corundum-type indium oxide (R-3c); LAK; average electron effective mass 0.19 m_e [observed: In2O3 (Ia-3): electron mass 0.3 m_e (density-of-states)]
TaNbRh6 (P4/mmm); GGA-PBEsol; volume 14 Å³ per atom
cubic Fe2CoNi (Fm-3m), external pressure of 3 GPa; SevenNet-l3i5 (machine-learned potential); volume 11 Å³ per atom
hexagonal WMo2ReS8 (P-6m2), under uniaxial strain of +3% in the [11-20] direction, other dimensions fixed; PW91; electronic density of states near the Fermi level (within about 0.4 eV) 0.264 states/eV per atom
Pt (platinum), external pressure of 5 GPa; GGA-PBE; volume 15 Å³ per atom [observed: Pt (Fm-3m) at ambient pressure: volume 15.09 Å³/atom (diffraction)]
tetragonal Hg3Te2S (I4/mmm), external pressure of 3 GPa; r²SCAN; volume 25 Å³ per atom
orthorhombic Ta3Nb3Pb2 (Pmm2); GGA-PBEsol; volume 19 Å³ per atom
rhombohedral Er3Mn2V3O14 (R-3m); PBE+U; E_f -2.9 eV per atom
tetragonal Ga2AsSb (P-4m2); HSE; calculated minimum direct band gap 0.613 eV [observed: GaAs0.5Sb0.5 (alloy, F-43m): band gap 0.81 eV]
SnGe2Si3N8 (Pm), -3% uniaxial strain along [100], other dimensions held; GGA-PBEsol; ΔE vs. the undeformed cell 9.076 meV/atom; σ_uniaxial (tensile > 0) -7.644 GPa
In3GaSe3S, two-dimensional crystal, ε_biax = -2.4% in plane; GGA-PBEsol; calculated bandgap 1.8 eV
tetragonal MgTa2O6 (magnesium tantalate) (P42/mnm), external pressure of 16 GPa; HSE06@PBE; calculated bandgap 5.0 eV [observed: MgTa2O6 (P42/mnm) at ambient pressure: band gap 4.28 eV (absorption edge in optical transmission)]
rock salt silver fluoride (Fm-3m); WC (remark: doubtful); electronic density of states near the Fermi level (within about 0.2 eV) 0.190 states/eV per atom
rhombohedral Cu3TaSe3S (R3m); PET-OMAD-S (machine-learned potential); volume 21 Å³ per atom
tetragonal Ca2ZrTiO6 (P4/mmm); PW91 (remark: doubtful); average electron effective mass 0.66 m_e
NaBiCl4 (sodium tetrachlorobismuthate), two-dimensional crystal, ε_biax = +1% in plane; LDA; E_vac − E_CBM 5.1 eV
orthorhombic Li2CoCl4 (Cmmm), under uniaxial strain of +1.5% in the [010] direction, other dimensions fixed; r²SCANh (remark: doubtful: the cells may differ in a second way, such as a distortion that only some of them made, so their differences needn't come from the stated change); calculated bandgap 2.6 eV
rhombohedral AgHV2O6 (R3); GGA-PBEsol; mass per unit volume 4.880 g/cm³; nearest-neighbor distance averaged over all atoms 1.693 Å; a 4.775 Å; c lattice constant 15.86 Å; mean Ag-site bond distance (CN = 3) 2.281 Å
tetragonal Ga5P3As2 (I-4m2); PET-MAD-S 1.6 (machine-learned potential); E_f -0.5 eV per atom
orthorhombic Cs2Pt3S2Se2 (Fmm2), -2% (001) biaxial strain; PET-OMAD-S+D3(BJ) (machine-learned potential); volume 25 Å³ per atom
trigonal Hf2ZrNb3N6 (P3m1), under biaxial strain of +2% in the (0001) plane, other dimensions fixed; LDA; nearest-neighbor distance averaged over all atoms 2.227 Å; minimum first-shell coordination distance d_min of Hf 2.226 Å; maximum first-shell Hf–neighbour separation r_max 2.247 Å
monoclinic MgZnO2 (Pm), under biaxial strain of +2% in the (010) plane, other dimensions fixed; GGA-PBE; hole effective mass mh* harmonically averaged over directions 0.899 m_e; ΔE vs. the undeformed cell 7.777 meV/atom; average in-plane stress (tensile positive) 4.875 GPa
tetragonal Sr2ZrTiO6 (P4/mmm); LAK (remark: doubtful); average electron effective mass 0.78 m_e
akimotoite (magnesium metasilicate) (R-3), external pressure of 2.5 GPa; r²SCAN; a 4.715 Å; c lattice constant 13.47 Å; mass per unit volume 3.857 g/cm³; nearest-neighbor distance averaged over all atoms 1.804 Å [observed: MgSiO3 (akimotoite, R-3) at ambient pressure: a = 4.744, c = 13.566 Å (298 K); MgSiO3 (ilmenite, R-3) at ambient pressure: density 3.807 g/cm³ (298 K)]
hexagonal Mg7Ti (P-6m2), under biaxial strain of +1.5% in the (0001) plane, other dimensions fixed; GGA-PBE; nearest-neighbor distance averaged over all atoms 3.109 Å; minimum first-shell coordination distance d_min of Ti 3.083 Å; maximum first-shell Ti–neighbour separation r_max 3.226 Å
monoclinic BaTiO2S (Pm), uniaxially strained by -1.6% along [010]; LDA; calculated minimum direct band gap 1.539 eV
orthorhombic TiSnSe4 (Imma); PET-MAD-S 1.6 (machine-learned potential); volume 25 Å³ per atom
orthorhombic Ni2GeSi (Pmc21), +6.75% shear deformation between [010] and [001]; PET-MAD-S 1.6 (machine-learned potential); ΔE vs. the undeformed cell 22.48 meV/atom; τ 8.326 GPa
wurtzite CdSe (P63mc); CHGNet 0.3.0 (machine-learned potential); volume 30 Å³ per atom [observed: volume 28.05 Å³/atom (diffraction)]
orthorhombic Sc3Y2N5 (Immm); GGA-PBEsol; isotropic shear modulus μ (Hill approximation) 143.4 GPa; aggregate Young's modulus Y (VRH) 344.4 GPa
PbSe, sheet, +1.2% biaxial strain in its plane; PET-OMAD-S (machine-learned potential); ΔE vs. the undeformed cell 3.189 meV/atom; average in-plane stress (tensile positive) 0.879 N/m
tetragonal HfZrSi2O8 (I-4m2), +1.5% (001) biaxial strain; LDA; strain perpendicular to the (001) plane -0.887 %